{"formula": "Sr3Zr2PbO9", "sg": "P4/mmm", "xc": "mBJ", "mh* (harmonic average over directions) [m0]": 0.626}
{"formula": "Co3NiSi4", "sg": "P2_1", "case": "+4.5% equibiaxial strain in (100), other strain components zero", "xc": "PBE", "remark": "doubtful: the average over energy may be far from the value at the Fermi level itself, and can even change the other way", "near-Fermi-level density of states (DOS, window half-width ≈ 0.4 eV) [states/eV per atom]": 0.430}
{"formula": "AuGaSSe", "sg": "I212121", "xc": "SevenNet-0 (machine-learned potential)", "remark": "doubtful: it relaxed to a cell whose proportions differ from the given one's by over 8%", "lowest zone-center optical phonon frequency (negative if imaginary) [1/cm]": 31.37}
{"formula": "Sb2SeTe2", "case": "2D sheet, biaxial in-plane strain ε = -0.5%", "xc": "PBE", "mean NN distance [angstrom]": 2.970, "thickness excluding van der Waals radii [angstrom]": 7.319, "distance from selenium to the closest atom in its first coordination shell [angstrom]": 2.834, "longest Se–X distance (X = first-shell neighbor) [angstrom]": 2.834}
{"formula": "Ru3Rh", "sg": "P-6m2", "case": "-1.5% (0001) biaxial strain", "xc": "WC", "near-Fermi-level density of states (DOS, window half-width ≈ 0.2 eV) [states/eV per atom]": 0.882, "Fermi velocity averaged over the Fermi surface [10⁵ m/s]": 5.311}
{"formula": "CaGa4O7", "sg": "C2/c", "case": "+2% (001) biaxial strain", "xc": "GFN1-xTB (tight binding)", "mean atomic volume [Å3/atom]": 13.6, "expt.": "unstrained CaGa4O7 (C2/c): volume = 13.36 Å³/atom (diffraction)"}
{"formula": "ScCdInO4", "sg": "Imma", "xc": "LDA", "electron effective mass m* [m0]": 0.25}
{"formula": "HgSnSTe", "sg": "Amm2", "xc": "rev-vdW-DF2", "E_f [eV atom⁻¹]": -0.21}
{"formula": "In6Se5S", "case": "2D sheet", "xc": "LDA", "ionisation energy [eV]": 6.17}
{"formula": "BST50", "sg": "Amm2", "xc": "rigid-ion Morse (force field)", "remark": "doubtful", "mean atomic volume [Å3/atom]": 12.4}
{"formula": "boron nitride", "sg": "Fmm2", "case": "P = 2 GPa", "xc": "GFN1-xTB (tight binding)", "remark": "without LO-TO splitting", "top zone-centre optical mode [1/cm]": 1266, "expt.": "BN (hexagonal, P63/mmc) at ambient pressure: highest zone-centre phonon = 1370 cm⁻¹ (Lorentz oscillator parameters from literature infrared data)"}
{"formula": "ScIn3N4", "sg": "Cm", "case": "+0.8% biaxial strain in the (001) plane", "xc": "PBEsol", "longest Sc–X distance (X = first-shell neighbor) [angstrom]": 2.108, "lattice strain perpendicular to the (001) planes [%]": -0.819}